Calculated properties

At the LDA level, monoclinic ordered GaSe0.75S0.25 (space group Pm) shows a calculated Eg^dir of 0.945 eV.

At the SevenNet-0+D3(BJ) (machine-learned potential) level, monoclinic Cu2V4O11 (space group C2/m) shows a mean atomic volume of 11 Å³/atom.

According to HSE06, tetragonal SrMn2BiO6 (space group I4mm) (-3.6% uniaxial strain along [100]) has a net magnetic moment μ of 0.7 μB per atom.

According to PBEsol, tetragonal YAl2InN4 (space group I-4m2) has a mass per unit volume of 5.852 g/cm^3, a mean nearest-neighbour (NN) spacing of 2.033 Å, a cell parameter a of 4.557 Å, a lattice parameter c of 8.571 Å and a mean bond length between the Al site and its 6 nearest neighbours of 2.174 Å.

According to PBE, orthorhombic Au4In3Sn (space group Pmm2) (-3.6% uniaxial strain along [001]) (remark: doubtful) has a cell parameter a of 3.846 Å.

At the vdW-DF2 level, rhombohedral Ga2CS (space group R3m) shows a c13 of 21.34 GPa, a c33 of 91.63 GPa and a c44 of 25.90 GPa.

According to PBE+U, Li2Co2Ta2O9 (space group P-3c1) has a cell parameter a of 5.016 Å and a lattice parameter c of 13.74 Å.

At the PBEsol level, a two-dimensional structure of indium(I) bromide (InBr) shows a mean nearest-neighbour (NN) spacing of 2.967 Å, a thickness between the outermost atoms of 3.465 Å, a cell parameter a of 4.495 Å and a mean bond length between the Br site and its 5 nearest neighbours of 3.167 Å.

According to PET-MAD-S 1.6 (machine-learned potential), trigonal CuZnS2 (space group P3m1) (+3% biaxial strain in the (0001) plane, other dimensions held) has a min. optical phonon freq. at Γ (imag. as negative) of 73.11 cm^-1.

According to PBE, orthorhombic ordered PbS0.5Se0.25Te0.25 (space group Cmmm) (-2% uniaxial strain along [010]) has a mean atomic volume of 30 Å³/atom.

At the PET-OMAD-S (machine-learned potential) level, InGa3Al2P6 (space group Cm) (+1.6% biaxial strain in the (100) plane) shows a strain-induced change in total energy of 5.606 meV per atom and a ⟨σ∥⟩ (tension positive) of 2.566 GPa.

According to PBEsol, tetragonal NiAgSi4 (space group P4/mmm) (-3% biaxial strain in the (001) plane, other dimensions held) (remark: doubtful) has a strain-induced change in total energy of 23.64 meV per atom.

According to r²SCAN+rVV10, trigonal ordered Ga0.5Al0.5BN2 (space group P3m1) has a calculated bandgap of 0.4 eV.

According to PBEsol, trigonal Al3PAsSb (space group P3m1) has a calculated Eg^dir of 0.512 eV.

According to PBE, CsP2BiSe6 (space group P21) (remark: doubtful) has a hole effective mass (harmonic mean over directions) of 2.769 m_0.

At the PBEsol level, tetragonal Ba4Zr3SnO12 (space group P4/mmm) (-2% biaxial strain in the (001) plane) shows a calculated Eg^dir of 3.168 eV.

According to r2SCAN, RbK5I6 (space group C2/m) has an effective mass of electrons of 0.34 m_0.

According to PBEsol+D3(BJ), Na2LiS3 (space group Amm2) has a calculated bandgap of 0.4 eV.

According to PBEsol, hexagonal silicon carbide (SiC) (space group P6_3/mmc) has a N(E) within ~0.2 eV of EF of 0.117 states/eV per atom and a relative energy vs. the P63mc polymorph of 707.1 meV per atom.

According to PET-OMAD-S (machine-learned potential), orthorhombic SrCuO2 (-1.5% biaxial strain in the (001) plane, other dimensions held) has a strain-induced change in total energy of 4.723 meV per atom and a ⟨σ∥⟩ (tension positive) of -3.779 GPa.

Measurements on unstrained GdN (Fm-3m) find a volume of 15.62 Å³/atom (diffraction). At the PET-OMat-S (machine-learned potential) level, NaCl-type gadolinium mononitride (-1.5% biaxial strain in the (001) plane) shows a mean atomic volume of 15 Å³/atom.

At the Stillinger-Weber (force field) level, HgZnSSe (space group R3m) (at 1 GPa) shows a min. optical phonon freq. at Γ (imag. as negative) of 74.99 cm^-1.

At the EAM (force field) level, orthorhombic CoFe (space group Amm2) (-1% uniaxial strain along [001]) shows a strain-induced change in total energy of 0.634 meV per atom and a uniaxial tensile stress (negative in compression) of -1.758 GPa.

At the r2SCAN level, WMoN2 (space group P63/mmc) (+3% biaxial strain in the (0001) plane, other dimensions held) shows a N(E) within ~0.2 eV of EF of 0.361 states/eV per atom and a ⟨σ∥⟩ (tension positive) of 22.94 GPa.